Formula & Space group & System & expt. & Theory & Remark & Result \\
\hline
InTiAl2Sb4 & I-4 & - & - & PET-OMat-S (machine-learned potential) & without LO-TO splitting & top optical phonon 291 cm⁻¹ \\
KP3 & I4/mcm & - & - & PBEsol & doubtful & static permittivity 9.5 \\
Au6Bi3Te2Se & Cm & in the Au6Sb3Te2Se lattice & - & PBEsol & - & lowest optical phonon at the zone centre (negative if imaginary) 34.89 cm⁻¹ \\
ScAgSeTe & R-3m & P = 0.5 GPa & - & r²SCAN & - & static permittivity 25.4 \\
ordered ZrS0.5Se0.5Te & P3m1 & -2% equibiaxial strain in (0001) & - & HSE06 & - & calculated band gap 0.00 eV \\
Ta5V2 & R-3m & - & - & PBEsol+DMFT & - & largest lasting moment of a d shell in the paramagnet 0.539 μB; largest instantaneous moment of a d shell 1.924 μB; mass enhancement of the quasiparticles 1.233 \\
Ir2SeSF2 & Pm & - & - & rVV10 & - & highest zone-centre vibration of the computed cell 417.0 cm⁻¹; energy of mixing from IrSF and IrSeF in the R3m structure 0.169 meV/atom \\
TaNi6Al & P4/mmm & - & - & MACE-MPA-0 (machine-learned potential) & - & shear modulus (Hill average) 101.2 GPa; Young's modulus (Hill average) 259.7 GPa; elastic constant C11 297.0 GPa; elastic constant C12 149.0 GPa; elastic constant C13 158.9 GPa; elastic constant C33 266.3 GPa \\
CdHg2SnTe4 & I-4 & - & - & r²SCAN & - & volume 38.1 Å³ per atom \\
ordered CaZnGe0.5Sn0.5 & P-6m2 & - & - & HSE06 & - & calculated band gap 0.00 eV \\
NaVCl6 & R-3 & - & - & HSE06 & - & calculated band gap 1.97 eV \\
ordered Nb0.5Ta0.5SiC2 & P3m1 & -2.4% strain applied along the [11-20] axis & - & r²SCAN & - & lowest optical phonon at the zone centre (negative if imaginary) 78.12 cm⁻¹ \\
CoAuCu & P3m1 & +3% biaxial strain in the (11-20) plane & - & HSE06 & without LO-TO splitting & top optical phonon 204 cm⁻¹ \\
Zr3NbPd8 & C2/m & - & - & PBEsol & doubtful & lattice constant a 10.74 Å \\
Y4In2O & I4/mmm & - & - & PBEsol & doubtful & resistivity from phonons at 300 K (in the basal plane) 113.2 μΩ cm; resistivity from phonons at 300 K (along c) 89.82 μΩ cm; electron-phonon coupling constant λ 0.288; electrons' mean free path at 300 K 5.939 nm \\
Mn2CoSn & F-43m & - & saturation moment per atom = 0.745 μB (polycrystal, 5 K, SQUID) & PBEsol+SOC & doubtful: the run may have ended in a false, metastable or unconverged electronic or spin state & net moment 1.93 μB per atom \\
ordered Sr0.5Ca0.5Cd & Fm-3m & in the SrCaAg2 lattice & - & PET-MAD-S 1.6 (machine-learned potential) & without LO-TO splitting & top optical phonon 175 cm⁻¹ \\
BiSbSTe2 & Cm & -1% strain applied along the [010] axis & - & rVV10 & - & energy relative to the unstrained cell 0.548 meV/atom; uniaxial stress, positive in tension -0.552 GPa \\
LaTi2InC & P4/mmm & - & - & PBEsol & - & elastic constant C13 33.91 GPa; elastic constant C33 201.6 GPa; elastic constant C44 30.40 GPa; largest spin moment on one atom 0.199 μB; Poisson's ratio (Hill average) 0.281; longitudinal speed of sound in a polycrystal 5.275 km/s \\
Cs2SrSn2Se2S2 & C2/m & - & - & optB88-vdW & - & energy of formation -1.25 eV per atom \\
YAu5 & P4/mmm & - & - & PET-OMAD-S (machine-learned potential) & - & energy of formation -0.40 eV per atom \\
Sc2TiO & P6_3/mmc & - & - & PBEsol & - & bulk modulus 113 GPa \\
Mn2AsPSe8 & P-1 & - & - & HSEsol & - & calculated band gap 0.00 eV \\
Ca6Se3S2 & C2/m & - & - & LDA & doubtful: it includes the strain energy of another functional's geometry & energy of formation -1.93 eV per atom \\
LiHfRhPb & F-43m & - & - & LDA & - & hole mass (harmonic mean over directions) 0.572 m_e; shear modulus (Hill average) 61.22 GPa; Young's modulus (Hill average) 160.5 GPa; elastic constant C11 192.1 GPa; elastic constant C12 116.1 GPa \\
BaScNi2Si2 & P4mm & - & - & HSE06 & - & bulk modulus 42 GPa \\
PdAu4Sn & C2/m & +0.75% equibiaxial strain in (010) & - & HSE06 & - & calculated band gap 0.00 eV \\
RaHfO3 & Pm-3m & - & - & LDA & doubtful & hole mass (harmonic mean over directions) 1.273 m_e \\
NbAs & I4_1md & -1% equibiaxial strain in (110) & unstrained NbAs (I41md): band gap = 0 eV (a metal, no gap) & LDA & - & calculated band gap 0.00 eV \\
AsNO & P3_2 & - & - & PBEsol & - & lowest optical phonon at the zone centre (negative if imaginary) 130.0 cm⁻¹; mean lattice thermal conductivity at 300 K 8.391 W/(m K); lattice thermal conductivity across the c axis at 300 K 6.204 W/(m K); lattice thermal conductivity along the c axis at 300 K 12.77 W/(m K); mean lattice thermal conductivity at 300 K with a single isotope of each element 8.394 W/(m K) \\
BaInSnH & P3m1 & - & - & PBEsol & - & hole mass (harmonic mean over directions) 0.092 m_e; shear modulus (Hill average) 28.46 GPa; Young's modulus (Hill average) 68.59 GPa; elastic constant C11 100.8 GPa; elastic constant C12 26.62 GPa \\
Ti2TaSi3 & P2/m & - & - & HSE06 & - & volume 14.6 Å³ per atom \\